Calculated properties

| compound | space group | case | functional | remark | computed band gap [eV] | expt. |
|---|---|---|---|---|---|---|
| trigonal LaLuAl2O6 | P-3m1 | - | revTPSS | - | 3.3 | - |
| trigonal Hg4SSe2Te | P3m1 | on the lattice of Cd4SSe2Te | PBE0 | doubtful: the k-mesh, or the interpolation on it, may be too coarse | 0.7 | - |
| SnIn2Te4 | - | 2D sheet | hybrid DFT (HSE06) | - | 0.0 | - |
| Ga2TeSe | P-6m2 | -3% biaxial strain in the (0001) plane | DFT (LDA) | - | 0.3 | GaTe0.5Se0.5 (alloy, monoclinic, C2/m): band gap 1.8 eV (nanostructure, photoluminescence) |
| rhombohedral TiBiFe2O6 | R3 | +2.25% shear strain between [11-20] and [0001] | DFT (PBE) | not the ground state | 0.0 | - |
| B20 CoGe | P213 | at 5 GPa | DFT (r2SCAN) | - | 0.0 | CoGe (P213) at ambient pressure: band gap 0 eV (metallic, no gap) |
| pyrochlore ytterbium titanate | - | - | PBE0 | 4f levels left out | 5.0 | - |
| RbFeBr4 | P4/mmm | - | DFT (PBEsol) | - | 0.3 | - |
| hexagonal Cu3S2Se | P-6m2 | +2.4% uniaxial strain along [0001] | r2SCAN+D3(BJ) | - | 0.0 | - |
| PbHgS2 | P3m1 | - | HSE06@PBE | - | 1.3 | - |
| orthorhombic WMoO6 | Pmm2 | +1.12% shear strain between [010] and [100] | HSE06@PBE | - | 1.8 | - |
| trigonal HfSi2C3 | P3m1 | - | DFT (r2SCAN) | - | 0.8 | - |
| monoclinic Sr2TiSnO6 | C2/m | on the lattice of Sr2ZrSnO6 | DFT (PBE) | - | 2.3 | - |
| Nb7Co6 μ phase | - | +1.5% biaxial strain in the (0001) plane, other dimensions held | DFT (LDA) | - | 0.0 | - |
| trigonal ScInAl2O6 | P-3m1 | - | GW (G0W0 from PBE) | - | 4.7 | - |
| RuIr | P4/mmm | +0.75% shear strain between [001] and [110] | DFT (PBEsol) | - | 0.0 | - |
| monoclinic GaAl2PAs2 | Cm | -2.25% biaxial strain in the (001) plane, other dimensions held | hybrid DFT (HSE06) | - | 1.9 | - |
| tetragonal cadmium(II) fluoride | P42/mnm | on the lattice of HgF2 | PBE0 | - | 5.2 | unstrained CdF2 (Fm-3m): band gap 8.0 eV (approximate value) |
| La2ZrTiO7 | Cmc21 | +2% uniaxial strain along [100], other dimensions held | DFT (LDA) | - | 2.9 | - |
| hexagonal Cs2Zn3N2Se | P6/mmm | at 4.5 GPa | HSE06@PBE | - | 1.4 | - |
| trigonal Cd3S2Se | P3m1 | at 3 GPa | DFT (PBE) | - | 0.7 | - |
| AgLiSe | P4/mmm | on the lattice of InLiSe | DFT (PBE) | - | 0.0 | - |
| trigonal Ti4Al2CP | P-3m1 | - | DFT (PBE) | - | 0.0 | - |
| orthorhombic SrCa3Zn2N4 | Amm2 | -0.75% biaxial strain in the (001) plane | DFT (r2SCAN) | - | 1.0 | - |
| tetragonal Na4BaS2Cl2 | P4/mmm | - | DFT (PBE) | - | 2.3 | - |
| monoclinic Ti5Nb3 | Pm | - | DFT (LDA) | - | 0.0 | - |
| PtNi3SiGe3 | Pm | -0.8% biaxial strain in the (001) plane | DFT (PBEsol) | - | 0.0 | - |
| monoclinic MgZnO2 | Cm | +2% biaxial strain in the (100) plane, other dimensions held | DFT (PBEsol) | - | 1.8 | MgZnO2 (alloy, P63mc): band gap 4.5 eV (film) |
| SrIBr | P4/nmm | at 1.5 GPa | GW (G0W0 from PBE) | - | 4.9 | SrIBr (Pnma) at ambient pressure: optical gap 5.7 eV (78 K) |
| InGa3Se2S2 | P3m1 | +3% biaxial strain in the (0001) plane | PBE+D3(BJ) | - | 0.4 | - |
| Ge3SiO8 | P2/m | - | HSE06@PBE | - | 4.0 | - |
| rhombohedral BiAsSeTe2 | R3m | - | hybrid DFT (HSE06) | doubtful: the step to a band edge, which was taken from another method's bands, may not hold here | 0.2 | - |